Calculated properties

Crystal; Symmetry; System; Functional; Remark; Calculated Eg [eV]; experiment
Ba2SrTi3O9; P3m1; -; DFT-r2SCAN; -; 2.77; -
ordered Ta0.5Nb0.5N; Pmma; +1% uniaxial strain along [010], other dimensions held; DFT-r2SCAN; -; 0.00; -
α-AgSbS2; C2/c; -; PBEsol+D3(BJ); -; 1.28; band gap 1.7 eV (miargyrite)
Si3N4; I-43d; on the lattice of Ge3N4; HSE06@PBE; -; 3.77; unstrained Si3N4 (amorphous): band gap 5.0 eV (stoichiometric)
In; P6/mmm; -; DFT-PBE; -; 0.00; In (I4/mmm): band gap 0 eV (a metal, no gap)
Pb2HfZrO6; P4/mmm; -; DFT-PBE; -; 2.37; -
Sc2AlN3; Immm; -; DFT-PBEsol; -; 0.44; -
K2SnGeCl6; P4/mmm; at 2 GPa; HSE06+D3(BJ); -; 0.00; -
HfSn2GeO8; P2/m; on the lattice of HfTi2GeO8; LDA+U; -; 1.82; -
Ti3MoN2; Imm2; -3% biaxial strain in the (100) plane, other dimensions held; DFT-PBEsol; -; 0.00; -
Na2CuCl3; P-3m1; -; WC; -; 1.94; -
In2GaAlN4; P3m1; at 6 GPa; SCAN; -; 0.97; -
ordered Cd0.5Mg0.5S; P3m1; -; DFT-PBE; -; 1.88; -
GaSe; -; two-dimensional crystal; rSCAN; -; 2.44; -
brookite TiO2; Pbca; +5.4% shear strain between [010] and [001]; DFT (LDA); -; 2.36; unstrained TiO2 (brookite, Pbca): band gap 3.1 eV
Zr2Te2SeS; P3m1; -; PBE+D3(BJ); -; 0.00; -
gamma-P3N5; Imm2; -1.2% biaxial strain in the (001) plane; DFT (LDA); -; 2.54; P3N5 (amorphous): optical gap 5.1 eV (film, approximate value)
NaAgCl2; Amm2; -; PBE+D4; -; 1.66; -
Ba2TiVO6; P4/mmm; +2% uniaxial strain along [001]; DFT-PBEsol; -; 0.00; -
WSSe; R3m; -; DFT (LDA); -; 0.90; WSSe (R3m): optical gap 1.84 eV (film, 1 layer, photoluminescence band centre)
ScAlO3; R32; +1.5% biaxial strain in the (10-10) plane; DFT-HSE06; doubtful: the step to a band edge, which was taken from another method's bands, may not hold here; 6.29; -
ordered Zr0.75Ti0.25S2; Pmm2; -; HSEsol; -; 1.27; -
GeSi2O6; C2; +2% biaxial strain in the (001) plane; PBE+D3(BJ); -; 4.52; -
NaBiRu2O6; P4mm; -; DFT-PBEsol; -; 0.00; -